Computed values

Mo2TiC3 (space group I4/mmm) by DFT-r2SCAN → ΔHf -0.3 eV/atom
FeNiCo2Ge8 (space group Immm) by DFT-PBEsol (remark: doubtful: the cell and its end members may not have kept one structure) → mixing energy relative to FeCoGe4 and NiCoGe4 in the Cmmm structure 5.988 meV atom⁻¹
In2GaN3 (space group P-3m1), -1% biaxial strain in the (0001) plane by PET-OMat-S+D3(BJ) (machine-learned potential) → volume per atom 11 Å3/atom
In4Se5S (space group Cm), -1.2% uniaxial strain along [010] by rVV10 → volume per atom 26 Å3/atom
WIr3O8 (space group R-3) by TPSS (remark: doubtful: it includes the strain energy of another functional's geometry) → ΔHf -1.0 eV/atom
LaLuO3 (space group Pnma), +1% uniaxial strain along [100] by DFT-r2SCAN → volume per atom 15 Å3/atom
CsRbK2Cd4As4 (space group C2/m), +2.4% uniaxial strain along [001] by BEEF-vdW → elastic strain energy 2.422 meV atom⁻¹, uniaxial stress σ (positive in tension) 1.119 GPa
MgAg2GeS4 (space group P-42m) by DFT-PBEsol → G_Hill 17.99 GPa, Hill-averaged Young's modulus 49.41 GPa, C11 79.53 GPa, C12 58.55 GPa, C13 56.78 GPa
2H-Au by DFT-r2SCAN → volume per atom 18 Å3/atom [experiment: volume = 17.77 Å³/atom (diffraction)]
CdZn2S3 (space group Imm2) by optB86b-vdW → volume per atom 21 Å3/atom
Cu2Si (space group P4/nmm) by r2SCAN+SOC → volume per atom 13 Å3/atom
ZrMnCoGe (space group F-43m), -1.5% biaxial strain in the (001) plane by SevenNet-0 (machine-learned potential) (remark: without LO-TO splitting) → highest-frequency Γ mode without LO–TO splitting 209 cm-1